First-principles data

Calculations on GaInN2 (R3m) with PBE+D3(BJ) yield a theoretical band gap of 0.15 eV. Experimentally, In0.5Ga0.5N (alloy, wurtzite, P63mc) has a band gap of 1.75 eV (film, 295 K, optical absorption).
Calculations on ZnTe (zinc telluride) (at p = 2 GPa) with DFT (PBE) yield a theoretical band gap of 1.50 eV. In experiments on ZnTe (F-43m) at ambient pressure, the band gap is 2.26 eV (bulk).
Calculations on α-GeTe (+2% (0001) biaxial strain, out-of-plane dimension fixed) with PBE0@PBE yield a theoretical band gap of 1.42 eV. In experiments on unstrained GeTe (R3m), the optical gap is 0.5 eV.
Calculations on CaBr<sub>2</sub> (calcium bromide) (Fm-3m, cubic) with DFT (PBEsol) yield a theoretical band gap of 3.69 eV.